InB2AlN4 in P-4m2 was studied in MACE-MPA-0 (machine-learned potential) (remark: without LO-TO splitting), where its ω_max(Γ) equals 951 1/cm.
MgTi in R-3m (in the MgHf lattice) was studied in PET-OMat-S (machine-learned potential) (remark: without LO-TO splitting), where its ω_max(Γ) equals 179 1/cm.
Within PET-OMat-S (machine-learned potential), Mn4NiZn5 in Cmmm (remark: without LO-TO splitting) is found to have an ω_max(Γ) of 265 1/cm.
Within DFT (PBEsol), NiSi2 (nickel disilicide) in Fm-3m (remark: without LO-TO splitting) is found to have an ω_max(Γ) of 330 1/cm.
antifluorite magnesium plumbide was studied in DFT (PBEsol) (remark: without LO-TO splitting), where its ω_max(Γ) equals 203 1/cm.
Zr2Ni in I4/mcm was studied in PET-OMAD-S (machine-learned potential) (remark: without LO-TO splitting), where its ω_max(Γ) equals 228 1/cm.
Within DFT (PBEsol), Hg2STe in P-4m2 (in the Cd2STe lattice) (remark: without LO-TO splitting) is found to have an ω_max(Γ) of 226 1/cm.
Within DFT (PBEsol), cubic potassium antimonide (under 0.5 GPa) (remark: without LO-TO splitting) is found to have an ω_max(Γ) of 122 1/cm.
Within SevenNet-0 (machine-learned potential), RuNiAgAl in F-43m (remark: without LO-TO splitting) is found to have an ω_max(Γ) of 213 1/cm.
Within MACE-MPA-0 (machine-learned potential), Zr3Co2Ni2Si5 in Pmm2 (remark: without LO-TO splitting) is found to have an ω_max(Γ) of 326 1/cm.
Experiment gives unstrained WSe2 (P63/mmc) a highest zone-centre phonon of 310 cm⁻¹ (resonant Raman scattering). 2H-tungsten diselenide (biaxially strained by -3.6% in the (0001) plane) was studied in DFT-LDA (remark: without LO-TO splitting), where its ω_max(Γ) equals 319 1/cm.
A 2D sheet of MoSeTe was studied in DFT-LDA (remark: without LO-TO splitting), where its ω_max(Γ) equals 331 1/cm.
Within MEAM (force field), dhcp aluminum in P63/mmc (remark: without LO-TO splitting) is found to have an ω_max(Γ) of 307 1/cm.
In experiments on unstrained GaAs (F-43m), the highest zone-centre phonon is 269 cm⁻¹ (far-infrared ellipsometry). zinc-blende GaAs in F-43m (+3% uniaxial strain along [110]) was studied in RPBE (remark: without LO-TO splitting), where its ω_max(Γ) equals 249 1/cm.
Within GFN1-xTB (tight binding), WC-type vanadium mononitride (uniaxial strain ε = +2% along [1-100]) (remark: without LO-TO splitting) is found to have an ω_max(Γ) of 398 1/cm.
CoNiIn2 in P4/mmm was studied in MACE-MPA-0 (machine-learned potential) (remark: without LO-TO splitting), where its ω_max(Γ) equals 169 1/cm.
As measured, InGaP2 (alloy, F-43m) has a highest zone-centre phonon of 372 cm⁻¹ (infrared transmission). CuAu-ordered InGaP2 was studied in PET-MAD-S 1.6 (machine-learned potential) (remark: without LO-TO splitting), where its ω_max(Γ) equals 341 1/cm.
Within DFT (PBE), TlBiTe2 (thallium bismuth telluride) in R-3m (remark: without LO-TO splitting) is found to have an ω_max(Γ) of 105 1/cm.
CrTaN2 in P4/mmm was studied in MACE-MPA-0 (machine-learned potential) (remark: without LO-TO splitting), where its ω_max(Γ) equals 430 1/cm.
Experiment gives unstrained MgH2O2 (brucite, P-3m1) a highest zone-centre phonon of 3698 cm⁻¹ (A2u O-H stretching mode, IR-active). brucite MgH2O2 (+2.25% shear, axes [0001] and [1-100]) was studied in MACE-MPA-0+D3(BJ) (machine-learned potential) (remark: without LO-TO splitting), where its ω_max(Γ) equals 3759 1/cm.
Within SevenNet-0 (machine-learned potential), Li2FeNiO4 in I-4m2 (remark: without LO-TO splitting) is found to have an ω_max(Γ) of 405 1/cm.
Li2ScBiS4 in C2/m was studied in PET-MAD-S 1.6+D3(BJ) (machine-learned potential) (remark: without LO-TO splitting), where its ω_max(Γ) equals 325 1/cm.
Within MACE-MPA-0 (machine-learned potential), fct iron platinum (remark: without LO-TO splitting) is found to have an ω_max(Γ) of 198 1/cm.
Ag6InAuS4 in R-3 was studied in PET-OMAD-S (machine-learned potential) (remark: without LO-TO splitting), where its ω_max(Γ) equals 273 1/cm.